Calculated properties

We ran HSE06 hybrid DFT on Li₂ErCuBr₆ (#5) (remark: 4f levels left out) and found that its calculated band gap is 4.18 eV. As measured, MgTe (P63mc) has a band gap of 3.49 eV (β, wurtzite, direct). We ran an optimally tuned hybrid with spin-orbit coupling on wurtzite MgTe and found that its calculated band gap is 3.92 eV. We ran HSE06 hybrid DFT on ordered ZnSe₀.₂₅S₀.₇₅ (#215) and found that its calculated band gap is 3.03 eV. We ran HSE06 hybrid DFT on Mg₃Se₂S (#164) and found that its calculated band gap is 2.80 eV. When BiPO4 (P21/m) is measured, the band gap is 4.54 eV (powder, diffuse reflectance). We ran r2SCAN+rVV10 on high-temperature monoclinic BiPO₄ and found that its calculated band gap is 4.45 eV. When K2SrCdSb2 (Pmc21) is calculated with HSE06 hybrid DFT, the calculated band gap is 0.86 eV. When MgSO₄ (#63) is calculated with DD-RSH-CAM, the calculated band gap is 10.70 eV. We ran HSE06+D3 on DySbTe3 (R3m) (remark: 4f levels left out) and found that its calculated band gap is 0.78 eV.